DFT results

formula & symmetry & measured & theory & remark & highest-frequency Γ mode without LO–TO splitting [1/cm] \\
\hline
MgNiCo₃O₈ & R3̄m, #166 & - & r2SCAN+U & has imaginary modes; without LO-TO splitting & 636 \\
La₂HfN₂Te₂ & I4/mmm, #139 & - & r2SCAN meta-GGA & without LO-TO splitting & 504 \\
Mg₂RhH₅ & P4/nmm, #129 & - & r2SCAN meta-GGA & has imaginary modes; without LO-TO splitting & 2017 \\
paraelectric hexagonal yttrium manganite & - & YMnO3 (Pnma): highest zone-centre phonon 617.3 cm⁻¹ (powder, polarized micro-Raman at room temperature) & r2SCAN+U & without LO-TO splitting & 774 \\